DFT results

[rev-vdW-DF2] hexagonal boron nitride, -1.5% (0001) biaxial strain: volume = 9 Å³/atom [expt.: unstrained BN (P63/mmc): volume 9.04 Å³/atom (diffraction)]
[r2SCAN] GeSi₂O₆ [C222, No. 21], +1% (100) biaxial strain: calculated band gap = 5.0 eV
[PBE] tetragonal MnCuAs, (001) in-plane biaxial strain of +3%, no out-of-plane cell relaxation: mean distance to the nearest neighbour = 2.500 Å, shortest distance from Mn to its first shell of neighbours = 2.467 Å, longest distance from Mn to its first shell of neighbours = 2.923 Å
[r2SCAN] ZrPtS4, sheet: calculated band gap = 1.0 eV